lanthanum yttrium scandium oxide (La₂YScO₆) [P-6m2, no. 187] by LDA → orientationally averaged electronic relative permittivity εr,∞ 3.849, n_avg (long-wavelength limit, mean over directions) 1.962, ne − no 0.276
Ga₃AlPN₃ [Pm, no. 6], [100] axis strained uniaxially by -1.6% by HISS → theoretical minimum direct band gap 1.465 eV, strain energy 3.362 meV per atom, uniaxial stress (+ tensile, − compressive) -5.204 GPa
chromium germanide (CrGe₂) [I4/mmm, no. 139] by LDA → min. optical phonon freq. at Γ (imag. as negative) 190.6 cm-1
SnMoS3Te [P3m1] by revTPSS → theoretical electronic band gap 0.00 eV
In2Al2Te3S3 [Cm] by PET-MAD-S 1.6+D3(BJ) (machine-learned potential) (remark: doubtful: the cell and its end members may not have kept one structure) → ΔE_mix vs. C2/m InAlS₃ and C2/m InAlTe₃ 27.75 meV per atom
cesium potassium lead oxide (CsKPb₂O₃) [C2, no. 5] by r²SCAN → min. optical phonon freq. at Γ (imag. as negative) 52.02 cm-1, orientationally averaged electronic relative permittivity εr,∞ 4.359, n_avg (long-wavelength limit, mean over directions) 2.088
K₂Rb₂SeSO₆ [P3m1, no. 156] by SevenNet-0 (machine-learned potential) → elastic stiffness c44 2.53 GPa, highest phonon frequency at q = 0 for the cell used in the calculation 873.8 cm-1, isotropic Poisson ratio (VRH) 0.367, aggregate compressional wave velocity VP 3.206 km s⁻¹, transverse sound velocity vt of the polycrystalline aggregate 1.471 km s⁻¹, ΘD (elastic) 178.4 K
Ba₂GeO₄ [I4/mmm, no. 139], [001] axis strained uniaxially by -1% by rigid-ion Morse (force field) → min. optical phonon freq. at Γ (imag. as negative) 102.2 cm-1
Mg3HgS4 [Cmmm] by GGA-PBEsol (remark: without LO-TO splitting) → highest Γ-point phonon frequency 319 cm-1
2H-AgAlO₂, ε_biax = +2% in the (0001) plane by GGA-PBEsol (remark: without LO-TO splitting) → highest Γ-point phonon frequency 757 cm-1; vs measured: unstrained AgAlO2 (3-layer polytype, R-3m): highest zone-centre phonon 711 cm⁻¹ (powder, Raman)
GaAlAsBi [R3m] by r²SCAN → N(E) within ~0.2 eV of EF 0.043 states/eV per atom
Zr₂CSb [R-3m, no. 166] by MS1 → volume per atom 18.1 Å³/atom